Computed values

Q: What does HSEsol give for Ag₂In₂SeTe₃ [Pm, monoclinic] (Pm ordered phase, 50% dissimilar pairs)?
A: The theoretical bandgap energy is 0.00 eV.

Q: What does PBE give for C₄NbTaW₂ [P2/m, monoclinic] (+1% biaxial strain parallel to (100), zero out-of-plane strain)?
A: The theoretical bandgap energy is 0.00 eV.

Q: What does PBE0 give for AlIn₃N₈Sc₄ [Pm, monoclinic]?
A: The theoretical bandgap energy is 2.98 eV.

Q: What does HSE06@PBE give for a freestanding sheet of ordered W₀.₅Mo₀.₅Se₂ (in-plane strain: +2%, biaxial)?
A: The theoretical bandgap energy is 1.70 eV.

Task: estimate the TPSS result for CoNiSi₂ [Pmm2, orthorhombic] (uniaxial strain ∥ [001]: -1.5%).
Answer: theoretical bandgap energy 0.00 eV

Q: What does HSE06 give for a freestanding sheet of ordered W₀.₅Mo₀.₅S₂ (uniaxial strain of +3% in the sheet plane, transverse to the shortest primitive vector)?
A: The theoretical bandgap energy is 2.20 eV.

Q: What does HSE06 give for cubic perovskite AlO₃Y (at a pressure of 2.5 GPa)?
A: The theoretical bandgap energy is 4.43 eV.

Task: estimate the HSE06@PBE result for MoSe₅Te₃W₃ [P3m1, trigonal] (under +4.5% shear between [112̄0] and [0001]).
Answer: theoretical bandgap energy 1.09 eV

Q: What does PBE give for Zr3N2O3 [Cmcm] (+2.4% biaxial strain in the (001) plane)?
A: The theoretical bandgap energy is 2.81 eV.

Task: estimate the rev-vdW-DF2 result for SnS [Imm2] (+1.2% biaxial strain in the (010) plane).
Answer: theoretical bandgap energy 0.00 eV
Measurements on unstrained SnS (orthorhombic, Pnma) find a band gap of 1.07 eV (ceramic).

Task: estimate the PBE+D3(BJ) result for AuO2 [Cmcm] (-1.6% uniaxial strain along [100]).
Answer: theoretical bandgap energy 0.00 eV

Q: What does LDA give for YSc2Al3N6 [Cm]?
A: The theoretical bandgap energy is 0.83 eV.